When CsCl-type potassium iodide is calculated with PBE, the atomic volume is 41.0 Å^3/atom. In experiments on KI (Fm-3m), the volume is 44.09 Å³/atom (diffraction).